Simulation summary

We ran GGA-PBEsol on BaNi2AsSb (I4mm, tetragonal) (remark: without LO-TO splitting) and found that its top zone-centre optical mode is 237 cm⁻¹.
When Al2PAs (P3m1, trigonal) (biaxial ε_∥ = +1%, (0001) plane) is calculated with LDA (remark: without LO-TO splitting), the top zone-centre optical mode is 459 cm⁻¹.
We ran PET-OMAD-S (machine-learned potential) on Cu4SbAs (P4mm) (remark: without LO-TO splitting) and found that its top zone-centre optical mode is 221 cm⁻¹.
When 4H-gallium selenide (biaxial ε_∥ = +1.2%, (0001) plane) is calculated with PBE+D3(BJ) (remark: without LO-TO splitting), the top zone-centre optical mode is 298 cm⁻¹. When unstrained GaSe (hexagonal layered, epsilon or beta polytype, P-6m2) is measured, the highest zone-centre phonon is 308.5 cm⁻¹ (single crystal, Raman scattering).
When CdHgSeTe (R3m) is calculated with CHGNet 0.3.0 (machine-learned potential) (remark: without LO-TO splitting), the top zone-centre optical mode is 130 cm⁻¹.
When cubic Laves phase yttrium dialuminide is calculated with PET-MAD-S 1.6 (machine-learned potential) (remark: without LO-TO splitting), the top zone-centre optical mode is 363 cm⁻¹.
When the niobium arsenide Nb2As3 (C2/m, monoclinic) is calculated with SevenNet-l3i5 (machine-learned potential) (remark: without LO-TO splitting), the top zone-centre optical mode is 298 cm⁻¹.
We ran EAM (force field) on AgMo7 (Im-3m) (remark: without LO-TO splitting) and found that its top zone-centre optical mode is 276 cm⁻¹.
When rock salt yttrium monoselenide (Fm-3m, cubic) (biaxial ε_∥ = -1.2%, (001) plane) is calculated with r²SCAN (remark: without LO-TO splitting), the top zone-centre optical mode is 222 cm⁻¹.
We ran PET-OMat-S (machine-learned potential) on Hg4SSe2Te (Cm, monoclinic) (remark: without LO-TO splitting) and found that its top zone-centre optical mode is 327 cm⁻¹.
We ran PET-MAD-S 1.6+D3(BJ) (machine-learned potential) on an isolated sheet of molybdenum diselenide (constrained to the MoS2 lattice) (remark: without LO-TO splitting) and found that its top zone-centre optical mode is 367 cm⁻¹.
We ran LDA on CdPbSSe (Pmm2) (remark: without LO-TO splitting) and found that its top zone-centre optical mode is 244 cm⁻¹.
We ran GGA-PBEsol on alpha-quartz beryllium fluoride (under biaxial strain of +1.5% in the (0001) plane, other dimensions fixed) (remark: without LO-TO splitting) and found that its top zone-centre optical mode is 852 cm⁻¹.
When ReSTe (P63mc, hexagonal) is calculated with PBE+D3(BJ) (remark: without LO-TO splitting), the top zone-centre optical mode is 376 cm⁻¹.
When silicon carbide (R-3m, rhombohedral) is calculated with PBE+D3 (remark: without LO-TO splitting), the top zone-centre optical mode is 894 cm⁻¹. Experiment gives SiC (3-layer polytype, F-43m) a highest zone-centre phonon of 795 cm⁻¹ (Raman).
When 1T-palladium ditelluride (-1% strain applied along the [1-100] axis) is calculated with GGA-PBEsol (remark: without LO-TO splitting), the top zone-centre optical mode is 186 cm⁻¹.